DFT results

Compound  Space group  System  Method  Remark  Result  experiment
triclinic ScICl  P1  biaxial ε∥ = -0.75%, (001) plane  r2SCAN+D3(BJ)  -  V/N 29.0 A^3/atom  -
rhombohedral Mg₂Ir₃Ga  R-3m  in the Mg₂Co₃Ga lattice  PBEsol  -  D(E) averaged from about 0.2 eV below to about 0.2 eV above EF 1.009 states/eV per atom; Hill shear modulus 76.20 GPa; Hill Young's modulus EH 213.9 GPa; second-order elastic constant C11 594.6 GPa; second-order elastic constant C12 451.8 GPa; second-order elastic constant C13 235.2 GPa  -
hexagonal SrNiCu₄  P-6m2  -  r2SCAN  -  V/N 15.3 A^3/atom  -
monoclinic MgBeZn₄S₆  Cm  -1% uniaxial strain parallel to [100]  evGW0@r2SCAN  -  calculated band gap 4.42 eV  -
ScInTe3  Cmc21  -  TASK  -  calculated band gap 1.14 eV  -
orthorhombic carbon ditelluride (CTe₂)  Pbcn  -  GW (G0W0 from r2SCAN)  -  calculated band gap 2.35 eV  -
trigonal VWCN  P3m1  -  PET-MAD-S 1.6 (machine-learned potential)  -  ΔEf -0.44 eV/atom  -
15R-SiC  R3m  +1.5% shear strain between [11-20] and [1-100]  HSE06  -  calculated smallest valence-to-conduction band gap at the same k-point 4.271 eV  unstrained SiC (cubic, F-43m): smallest direct gap 6.0 eV (300 K)
orthorhombic tridymite (silica)  C222₁  -  TM  -  V/N 14.2 A^3/atom  volume 15.08 Å³/atom (diffraction)
orthorhombic Sn₃Se₄  Pbam  -  MACE-MPA-0 (machine-learned potential)  doubtful: it relaxed to a cell whose proportions differ from the given one's by over 8%  incompressibility 20 GPa  -
monoclinic Cs₂BaCd₂Se₄  C2/m  -  WC  -  calculated smallest valence-to-conduction band gap at the same k-point 1.387 eV  -
tetragonal Sc₃IrRhPb  I4/mmm  -  PET-MAD-S 1.6 (machine-learned potential)  -  V/N 19.3 A^3/atom  -
Pb3Ti2O5F4  I4/mmm  at 4 GPa  r2SCAN  -  a 3.883 Å; length of lattice vector c 23.16 Å; volumetric mass density 8.305 g/cm^3; nearest-neighbor distance averaged over all atoms 2.150 Å; shortest bond length from O to its first coordination sphere 1.922 Å; distance from O to its farthest first-shell neighbor 1.942 Å  -
tetragonal CrPd₅Te  P4/mmm  at 4 GPa  r2SCAN  -  a 3.940 Å; length of lattice vector c 7.428 Å; volumetric mass density 10.25 g/cm^3; nearest-neighbor distance averaged over all atoms 2.686 Å; shortest bond length from Te to its first coordination sphere 2.658 Å; distance from Te to its farthest first-shell neighbor 2.658 Å  -
orthorhombic Fe₂CoPt₂Ni₃  Pmmm  -  LDA  -  magnetic moment 1.26 μB per atom  -
ErV2  P6/mmm  -  MS-PBEl  -  V/N 18.0 A^3/atom  -
tetragonal Hf₂Ni₂AlAs  I-42d  +2% uniaxial strain parallel to [001]  MACE-MPA-0 (machine-learned potential)  -  V/N 17.1 A^3/atom  -
tetragonal TiCo₄Pt₃  I4/mmm  at 9 GPa  PBEsol+SOC  -  magnetic moment 0.63 μB per atom  -
hexagonal Hf₂RuAl₃  P6₃/mmc  +1.2% uniaxial strain parallel to [11-20]  r2SCAN  -  a 5.234 Å; length of lattice vector c 8.423 Å; volumetric mass density 8.888 g/cm^3; nearest-neighbor distance averaged over all atoms 2.722 Å; shortest bond length from Ru to its first coordination sphere 2.591 Å; distance from Ru to its farthest first-shell neighbor 2.599 Å  -
tetragonal Ta₅Mn₄Ir  P4/mmm  -1.2% uniaxial strain parallel to [110]  PET-OMat-S (machine-learned potential)  -  E_strain 1.434 meV atom⁻¹; uniaxial tensile stress (negative in compression) -2.537 GPa  -
hexagonal xenon (Xe)  P6₃/mmc  -  rev-vdW-DF2  -  electron band mass 0.39 m_0  -
monoclinic Na₅AgAs₂S₈  Pm  +0.75% uniaxial strain parallel to [010]  PBEsol  doubtful  hole eff. mass (directional harmonic avg.) 1.403 m_0  -
monoclinic C₃H₉ClSi  P2₁/m  -  SCAN+rVV10  -  V/N 10.4 A^3/atom  volume 11.72 Å³/atom (157 K, diffraction)
cubic Mn₃Ir  Pm-3m  -  r2SCAN  -  V/N 15.1 A^3/atom  -